Calculated properties

| Compound | Symmetry | System | Functional | Calculated band gap [eV] | experimental value |
|---|---|---|---|---|---|
| Na4Lu4Se5S3 | Cm | - | HSEsol | 2.8 | - |
| Ag₂BiSbSe₄ | Imma | - | DFT-HSE06 | 0.7 | - |
| ZnAl | P4/mmm | - | DFT (LDA) | 0.0 | - |
| nickel monosilicide (NiSi) | Pmmn | (100) surface, 5.9 Å film | DFT (LDA) | 0.0 | bulk NiSi (Pnma): band gap = 0 eV (a metal, no gap) |